DFT results

* Zr3Tl (Pm-3n): DFT-LDA atomic volume 21.3 Å^3/atom
* Ag3Cd (P63/mmc): DFT (PBEsol) density of states within about 0.2 eV of the Fermi energy 0.226 states/eV per atom
* ZnSiO3 (zinc metasilicate) (R32, No. 155): DFT (PBEsol) (remark: doubtful: it includes the strain energy of another functional's geometry) formation energy from the elements -2.23 eV atom⁻¹; vs measured: ZnSiO3 (phase not stated): formation enthalpy = -1263 kJ/mol, or -2.6171 eV/atom (298 K)
* D019 V3Sn (P63/mmc, No. 194), pressure: 8 GPa: DFT (r2SCAN) atomic volume 14.7 Å^3/atom; vs measured: V3Sn (P63/mmc) at ambient pressure: volume = 15.99 Å³/atom (diffraction)
* SrPr2Mn3O9 (C2/c): PBE+U atomic volume 12.0 Å^3/atom
* Ag2HCl (R-3m): DFT (r2SCAN) orientationally averaged effective hole mass (harmonic average) 0.168 mₑ
* CoNi3Si4 (Pm, No. 6), under uniaxial strain of +3% in the [010] direction: DFT (PBEsol) atomic volume 11.7 Å^3/atom
* NaLiFe2P2 (P4mm), -1% biaxial strain in the (001) plane: SCAN density of states within about 0.2 eV of the Fermi energy 0.416 states/eV per atom
* SiC3 (Pmm2, No. 25), pressure: 2 GPa: PBE+D3(BJ) maximum first-shell C–neighbour separation r_max 1.677 Å, (V − V_0)/V_0 -4.607 %
* ordered Ge0.2Si0.8C (P3m1, No. 156): GFN1-xTB (tight binding) atomic volume 11.5 Å^3/atom
* HfZrTi2O8 (Pm, No. 6): DFT (PBEsol) atomic volume 10.6 Å^3/atom
* MgSnGe2O7 (C2): DFT (PBEsol) formation energy from the elements -1.91 eV atom⁻¹
* CaCdO2 (P4/mmm, No. 123): DFT-LDA ω_max(Γ) of the simulation cell 422.7 cm^-1
* L12 Au3Ag (Pm-3m): DFT (r2SCAN) VRH Poisson's ratio 0.416, polycrystalline P-wave velocity 3.251 km/s, polycrystalline transverse sound velocity 1.230 km/s, Debye temperature derived from elastic moduli 159.5 K
* LiNbO3-type ZnGeO3 (R3c): DFT (PBEsol) ρ_calc 6.452 g cm⁻³, average nearest-neighbor distance ⟨d_NN⟩ 1.899 Å, cell length a 5.034 Å, c lattice constant 13.09 Å, mean bond length between the Ge site and its 6 nearest neighbours 1.921 Å
* OsRuB4 (Pmm2, No. 25), biaxial ε_∥ = +1%, (001) plane: rev-vdW-DF2 calculated band gap 0.00 eV
* LiDy4MnCd2 (R-3m): DFT (PBEsol) calculated band gap 0.00 eV
* Mg6CdZnSe8 (Cmmm, No. 65), biaxial ε_∥ = -0.5%, (100) plane: CHGNet 0.3.0 (machine-learned potential) atomic volume 20.9 Å^3/atom
* Sn2GeSe6 (C2/m, No. 12), +2.4% biaxial strain parallel to (001), zero out-of-plane strain: CHGNet 0.3.0+D3(BJ) (machine-learned potential) strain energy E_s 5.673 meV per atom, average in-plane stress (tensile positive) 1.387 GPa
* rutile germanium oxide (P42/mnm, No. 136), pressure: 5 GPa: DFT (PBEsol) cell length a 4.388 Å, c lattice constant 2.877 Å, ρ_calc 6.274 g cm⁻³, average nearest-neighbor distance ⟨d_NN⟩ 1.878 Å, minimum first-shell coordination distance d_min of O 1.878 Å, maximum first-shell O–neighbour separation r_max 1.896 Å; vs measured: GeO2 (P42/mnm) at ambient pressure: a = 4.396 Å (298 K, X-ray powder diffraction); GeO2 (rutile structure, P42/mnm) at ambient pressure: density = 6.279 g/cm³ (298 K)
* face-centered cubic palladium: DFT (PBEsol) compression modulus 205 GPa; vs measured: bulk modulus = 181 GPa (fcc)
* Nb2MoN3 (Immm, No. 71): DFT (PBEsol) density of states within about 0.2 eV of the Fermi energy 0.571 states/eV per atom
* AlBSb2, two-dimensional (2D) nanosheet: DFT (r2SCAN) in-plane ⟨Y_2D⟩ 60.38 N/m
* AlB2-type yttrium diboride: PET-OMAD-S (machine-learned potential) C44 153.9 GPa, VRH Poisson's ratio 0.152, polycrystalline P-wave velocity 8.107 km/s, polycrystalline transverse sound velocity 5.195 km/s, Debye temperature derived from elastic moduli 745.6 K
* 4H-barium ruthenium trioxide, biaxial ε_∥ = +1.5%, (0001) plane: DFT (PBEsol) atomic volume 13.6 Å^3/atom; vs measured: unstrained BaRuO3 (R-3m): volume = 13.78 Å³/atom (diffraction)
* CdInGe (F-43m, No. 216): DFT-LDA atomic volume 23.7 Å^3/atom
* LiCl (I4/mmm): r2SCAN+D3(BJ) cell length a 3.460 Å, c lattice constant 12.90 Å, ρ_calc 1.823 g cm⁻³; vs measured: LiCl (rock salt, Fm-3m): density = 2.068 g/cm³ (295 K, X-ray density)
* AlNbO4 (aluminium niobate) (I41/a, No. 88): DFT (PBE) C13 118.5 GPa, C33 241.4 GPa, C44 34.14 GPa, VRH Poisson's ratio 0.371, polycrystalline P-wave velocity 7.383 km/s, polycrystalline transverse sound velocity 3.339 km/s
* CsLiTa2O6 (Amm2, No. 38): WC orientationally averaged effective hole mass (harmonic average) 1.692 mₑ
* α-LiBi: DFT (r2SCAN) C13 19.23 GPa, C33 50.03 GPa, C44 6.33 GPa, VRH Poisson's ratio 0.339, polycrystalline P-wave velocity 2.743 km/s, polycrystalline transverse sound velocity 1.355 km/s
* Ag2CuSn (P21/m), -2.25% biaxial strain in the (010) plane: WC density of states within about 0.2 eV of the Fermi energy 0.256 states/eV per atom
* CaCl2 (calcium dichloride), two-dimensional (2D) nanosheet, uniaxial strain of -3% in the sheet plane, transverse to the shortest primitive vector: HSE06@PBE electron affinity (EA) 1.70 eV